Computed values

β-Si3N4(0001) with 6.0 OH and 6.0 NH per nm², reaction O-H* + HfCpCl3 → O-HfCl3* + CpH (HfCpCl3 = trichloro(cyclopentadienyl)hafnium), 1.50 nm² cell, gas at 10 Pa by transition-state theory on optB88-vdW//r2SCAN+rVV10 (remark: r2SCAN+rVV10 missed its lab check on sticking probabilities; includes a surface proton's move; the slab has a lower form; with estimated vibrations) -> log10 of the net rate per site in s⁻¹ at 150 °C, ignoring competing reactions -6.4, log10 of the net rate per site in s⁻¹ at 250 °C, ignoring competing reactions -5.5, log10 of the net rate per site in s⁻¹ at 350 °C, ignoring competing reactions -4.9, log10 of the net rate per site in s⁻¹ at 450 °C, ignoring competing reactions -4.4
dielectric stack of HfO<sub>2</sub> on nitrided SiO<sub>2</sub> on the (001) surface of silicon, O atom (bonded to 2 Si at 1.66 Å with an angle of 138°; 1.7 Å from the defect's centre; 0.1 Å into the Si from the Si/SiO2 interface at the channel's lower face) at a Si dangling bond (backed by two Si and one O) (charge 0; spin moment 1 μB; 0.4 Å into the Si from the Si/SiO2 interface at the channel's lower face) in a stack by r2SCAN ΔSCF on HSE06 geometries (remark: atoms' shifts narrowly missed their lab check; one small model of the interface; the mean of any spin-split line; includes this model's interface dipole) -> O 1s binding energy shift with respect to the average peak position within the amorphous SiO<sub>2</sub> on top of the channel without the defect -0.95 eV
a-Al<sub>2</sub>O<sub>3</sub> slab with 7.2 surface OH per nm², MoO2Br2 adsorbed on a full inhibitor layer of bis(dimethylamino)dimethylsilane (bound by SiMe2(NMe2)2 + H* → SiC4H12N* + C2H7N; 1.8 per nm²), less one molecule per cell,, 1.11 nm² surface unit cell, gas-phase pressure of 10 Pa by transition-state theory on optB88-vdW//r2SCAN+rVV10 (remark: not checked against measurements; one patch of a glass that a learned potential made; the slab has a lower form; with estimated vibrations) -> log10(equilibrium coverage) of the molecularly adsorbed species at 400 °C, as a fraction of sites and with reactions neglected -3.6
amorphous In-Ga-Zn oxide (In:Ga:Zn = 10:1:1), O atom (bonded to 4 In at 2.10 to 2.26 Å) (the higher in coupling of 2 such), defect-free, quenched sample 3 by r2SCAN (remark: such values missed their lab check; a learned potential made the glass) -> oxygen-17 quadrupolar coupling C_Q 2.11 MHz, EFG asymmetry parameter η 0.46
3C-silicon carbide, I replacing C by HSE06 + a hydrogenic model with r2SCAN's band mass -> trap level E<sub>t</sub> − E<sub>v</sub> (0/1+) 2.19 eV, trap depth E<sub>c</sub> − E<sub>t</sub> (0/1+) 0.04 eV
iridium (Fm-3m), brittle cleavage parallel to the (100) crystallographic plane, cleaved between atomic layers spaced 1.92 Å apart by RPBE on rescaled r2SCAN geometries (remark: not checked against measurements) -> relaxed work of separation W<sub>sep</sub> in the 1×1 surface cell (both surfaces combined) 5.31 J m-2, unrelaxed work of separation (both surfaces combined) 5.55 J m-2, critical stress σ<sub>c</sub> for rigid cleavage, estimated at the r²SCAN peak-stress opening 42.3 GPa
bare (111) face of copper, reaction HfCp2Me2 → Hf(C5H5)2Me* + Me* (HfCp2Me2 = bis(cyclopentadienyl)dimethylhafnium), lateral cell area: 0.88 nm² by RPBE//r2SCAN+rVV10 (remark: not checked against measurements) -> E(adsorbed products) − E(separated reactants) 1.49 eV
porous organosilicate glass (SiCOH) with two methyl groups to three Si (modelled as Si27C18O45H54), reaction Si-CH3 + NH3 → Si-NH2 + CH4 of one molecule with one Si-CH3 bond, at one 1.84 Å bond picked for a low transition state and for a low product, with the attacked Si bonded to 3 O and 1 C, and the leaving C to 3 H and 1 Si at angles of 111°, 111° and 111° to the bond by r2SCAN+rVV10 (remark: the glass is a bond-switching model) -> theoretical supercell bandgap at the Γ point prior to insertion of the molecule 6.22 eV, theoretical zone-center band gap of the supercell with the intact molecule next to the reaction site 5.21 eV, theoretical E<sub>g</sub>(Γ) at the transition state 3.54 eV, theoretical product-state energy gap of the cell at the Gamma point 5.21 eV
gas-phase dissociative electron attachment e⁻ + Mo(NMe2) → Mo⁻ + NMe2 by r2SCAN-D4//ωB97X-D3(BJ) (remark: not checked against measurements) -> thermochemical threshold E<sub>th</sub>(0 K) 1.74 eV
reaction Ta(N(CH3)2)5(g) + Si2Cl6(g) + 1/2 H2(g) → TaSi2(s) + 5 HCN(g) + 5 CH4(g) + 6 HCl(g) by RPBE//rev-vdW-DF2 (remark: this method missed its lab check, putting depositions too far uphill) -> electronic contribution to the reaction energy 7.23 eV, reaction Gibbs energy at 200 °C with all gaseous species at partial pressures of 1 bar -3.57 eV, reaction Gibbs energy at 300 °C with all gaseous species at partial pressures of 1 bar -5.54 eV, reaction Gibbs energy at 400 °C with all gaseous species at partial pressures of 1 bar -7.50 eV
Pca2_1 HfO<sub>2</sub> (011) slab in vacuum (8 cation layers), bulk polarization along c, 1×2 supercell, OH⁻ on the positive termination and H⁺ on the negative one, each at a coverage of 1 per 74 Å² cell by r2SCAN+rVV10 (remark: not checked against measurements; sensitive to the arrangement of H) -> ΔE<sub>vac</sub> (P+ surface minus P− surface) -0.52 eV
CaHg2 (P6/mmm) by PBEsol -> cell parameter a 4.904 Å, lattice parameter c 3.502 Å [experiment: a = 4.887, c = 3.573 Å (cell quoted from ICSD entry 58901)]
hydroxylated α-cristobalite SiO<sub>2</sub>(101) with 4.9 single silanols per nm², reaction O-AlMeCl* + H2O + H2O → O-AlCl(OH)* + CH4 + H2O (co-reactant's ligand exchange; following O-H* + AlMe2Cl → O-AlMeCl* + CH4; the grafted Al is bonded to one O and one OH of the surface), 1.63 nm² slab cell by ωB97M-V//r2SCAN+rVV10 with a CCSD(T) cluster correction (remark: r2SCAN+rVV10 missed its lab check on barriers) -> E<sub>a</sub> from the adsorbed state 1.24 eV, transition-state energy relative to the separated reactants -0.34 eV, energy barrier of the reverse surface reaction, from adsorbed products 2.02 eV, maximum uphill energy along the full pathway through desorption, from any state to any later one 1.69 eV
graphene-supported Au_4 cluster, energetically best mounded or standing shape by r2SCAN+rVV10 -> minimum Au-Au interatomic distance in the cluster 2.50 Å, shortest distance to a surface C atom 2.29 Å, cluster charge by Bader (QTAIM) partitioning -0.10 e, Σm_Hirshfeld over the cluster atoms (spin only) 0.0 Bohr magnetons, E<sub>adh</sub> (vs. isolated cluster at its as-adsorbed geometry, positive if bound) 1.44 eV
H interstitial in amorphous In-Ga-Zn-O (In:Ga:Zn = 1:2:1), simulation cell of 171 atoms, sample ID 2, Fermi level at the conduction band bottom, energies vs. ½H<sub>2</sub> by r2SCAN (remark: a learned potential made the glass; the activation energy is too high, to judge by measurements) -> E<sub>f</sub> + E<sub>m</sub> (lowest formation energy, long-range migration barrier), q = +1 0.11 eV
a single Ga adatom on bare Si(100), with buckled dimers (p(2×2)) by transition-state theory on PBEsol with r2SCAN+rVV10's prefactor (remark: the same calculation in r2SCAN+rVV10 missed its lab check on barriers; the search for paths was incomplete; a saddle lies slightly off the traced path) -> single-path hopping rate in the most favourable direction at 25 °C 260000 s⁻¹, single-path hopping rate in the most favourable direction at 100 °C 7.4e+06 s⁻¹, single-path hopping rate in the most favourable direction at 250 °C 3.3e+08 s⁻¹, single-path hopping rate in the most favourable direction at 400 °C 2.7e+09 s⁻¹
the reaction SiHCl3* → SiHCl2* + Cl* on Ni/Si-terminated NiSi(111) by rev-vdW-DF2 (remark: not checked against measurements) -> reaction energy for separately adsorbed reactants and products -1.39 eV
gas-phase ion-pair formation e⁻ + MgH(tBu) → MgH⁻ + tBu⁺ + e⁻ by ωB97M-V//ωB97X-D3(BJ) (remark: not checked against measurements) -> thermochemical threshold E<sub>th</sub>(0 K) 7.86 eV
bare (110) face of tungsten, reaction MoCl5 → MoCl4* + Cl* at a full inhibitor layer of 1-hexyne (bound by BuCCH → C6H9* + ½ H2; 5.4 per nm²), lateral cell area: 1.48 nm² by rev-vdW-DF2//r2SCAN+rVV10 (remark: not checked against measurements; an unconfirmed saddle; the adsorbed precursor is ionized, so this holds only at about one per cell; the top may be a constrained point on the way into the layer) -> activation barrier relative to the adsorbed state 1.77 eV
Sc-doped polar orthorhombic (Pca2_1) Hf<sub>0.5</sub>Zr<sub>0.5</sub>O<sub>2</sub> with Sc on 6.25% of cation sites, compensating vacancies on 1.56% and uncompensated vacancies on 1.56% of the O sites, fully relaxed, one Hf<sub>15</sub>Zr<sub>15</sub>Sc<sub>2</sub>O<sub>62</sub> SQS, lowest unconstrained polarization switching pathway found for 32 f.u. by HSE06 on r2SCAN+rVV10 geometries (remark: not checked against measurements; its saddle is one of uniform reversal; a path that begins at a vacancy wasn't tried) -> switching barrier E<sub>b</sub> 35.0 meV per formula unit
rutile TiO<sub>2</sub> supercell (12 formula units) containing 1 oxygen vacancy and 1 Be substituting for Ti, space group P1, fully optimized lattice, most stable atomic arrangement found by PBEsol (remark: not checked against measurements) -> lowest Γ-point optical phonon frequency (35-atom cell, no LO-TO splitting) 33 cm^-1, max. optical phonon freq. at Γ (35-atom cell, no NAC) 946 cm^-1
Pca2_1 ZrO<sub>2</sub> (110) slab in vacuum (7 cation layers), polar axis along c, clean surfaces by r2SCAN+rVV10 (remark: not checked against measurements; the k-mesh can miss a band edge) -> ionisation energy on the higher-vacuum-level side 5.54 eV, ionisation potential referenced to the lower of the two faces' vacuum levels 5.39 eV, E<sub>vac</sub> − E<sub>CBM</sub> at the surface with the higher vacuum level 1.98 eV, lower-vacuum-level-side electron affinity 1.84 eV, theoretical band gap (counting any surface states) 3.55 eV
calcium fluoride (Fm-3m), P replacing F by HSE06 -> zero-phonon energy for electron capture at a centre of charge +2 4.81 eV, relaxation energy for electron capture in charge state +2 3.27 eV, mean energy of the phonons coupled to electron capture by a center of charge +2 47 meV, HR factor S, lower limit (e⁻ capture, charge state +2) 69.1, classical activation energy for non-radiative electron capture by a centre of charge +2 0.18 eV, emission peak energy for radiative electron capture in charge state +2 1.54 eV
amorphous mixed oxide of indium, gallium and zinc in the atomic proportions 1:1:4, O atom (bonded to 1 In, 1 Ga and 2 Zn; to 1 Ga and 2 Zn without the defect; 3.86 Å from the defect) at interstitial H (charge +1; as a hydroxyl; nearest metals Zn at 2.3 Å, Zn at 2.4 Å, Zn at 2.4 Å, In at 2.5 Å and Zn at 2.6 Å) by LAK on r2SCAN geometries (remark: such values missed their lab check; a learned potential made the glass; includes a lasting rearrangement of the glass) -> oxygen-17 quadrupolar coupling C_Q 3.38 MHz
Lu–Os pair (neutral atoms, isolated), lowest-energy state found, separate α and β spatial orbitals by scalar-relativistic r2SCAN -> ⟨S²⟩ value at R = 1 Å 0.76, ⟨S²⟩ value at R = 1.1 Å 0.76, ⟨S²⟩ value at R = 1.2 Å 0.76, ⟨S²⟩ value at R = 1.3 Å 0.76, ⟨S²⟩ value at R = 1.4 Å 0.76, ⟨S²⟩ value at R = 1.5 Å 0.76
fluorite-type cobalt disilicide, no grain boundaries, completely diffuse surface scattering, orientation average by RPBE + a Boltzmann size-effect model (remark: not checked against measurements; its bulk resistivity comes from a calculation that missed its lab check) -> electrical resistivity at T = 295 K for a square cross-section interconnect line with 5 nm width 29.0 uOhm cm, electrical resistivity at T = 295 K for a square cross-section interconnect line with 10 nm width 19.6 uOhm cm, electrical resistivity at T = 295 K for a square cross-section interconnect line with 20 nm width 14.8 uOhm cm, electrical resistivity at T = 295 K for a square cross-section interconnect line with 50 nm width 12.1 uOhm cm
amorphous indium gallium oxide with an atomic In:Ga ratio of 1:1, O atom (bonded to 3 In and 1 Ga; to 2 In and 1 Ga without the defect; 3.44 Å from the defect) at an O vacancy holding one H (charge -1; as H on metal; the missing O was bonded to 2 In and 1 Ga; nearest metals In at 1.8 Å, In at 2.1 Å, Ga at 2.1 Å, In at 3.7 Å and Ga at 3.7 Å) by LAK on r2SCAN geometries (remark: such values missed their lab check; a learned potential made the glass; metals trap two of the electrons, and in HSE06 such forms are almost never as stable as charge +1) -> oxygen-17 quadrupolar coupling C_Q -2.00 MHz
[HfF(OH)(H<sub>2</sub>O)<sub>5</sub>]²⁺(aq) + HF(aq) ⇌ [HfF<sub>2</sub>(H<sub>2</sub>O)<sub>6</sub>]²⁺(aq) by LC-ωPBE-D3(BJ)/SMD//B3LYP-D4 with no outer waters (remark: not checked against measurements, and ωB97M-V/SMD's mean absolute error on binding constants is 8.1 log units) -> log_10 K (25 °C) 8.0
gas-phase negative ion formation via e⁻ + BH<sub>2</sub>F → BH<sub>2</sub> + F⁻ by PBE0-D3(BJ)//ωB97X-D3(BJ) (remark: not checked against measurements) -> thermochemical threshold E<sub>th</sub>(0 K) 3.89 eV
ruthenium aluminide (Pm-3m), isolated [111] wire in vacuum, 0.96 nm in diameter,, Al<sub>14</sub>Ru<sub>14</sub> per period, 28 atoms in total by r2SCAN (remark: not checked against measurements; magnetic here, unlike the bulk, perhaps spuriously) -> E − E<sub>bulk</sub> per atom at 0 K 0.928 eV per atom, surface excess energy based on nominal area at 0 K 2.68 J m-2
gas-phase dissociative electron attachment e⁻ + SiMe(OMe)3 → SiMe(OMe)2 + OCH3⁻ by ωB97M-V//ωB97X-D3(BJ) (remark: not checked against measurements) -> thermochemical threshold E<sub>th</sub>(0 K) 3.82 eV
SiMe3(NMe2) adsorbed on hydroxylated anatase TiO2(001), with 4.7 terminal OH per nm², 0.78 intact molecules per nm² by ωB97M-V//r2SCAN+rVV10 (remark: not checked against measurements; the real surface's reconstruction is left out; at best metastable, as a reacted form is lower in r2SCAN+rVV10) -> adsorbate binding energy E<sub>b</sub> (more negative = stronger binding) -1.05 eV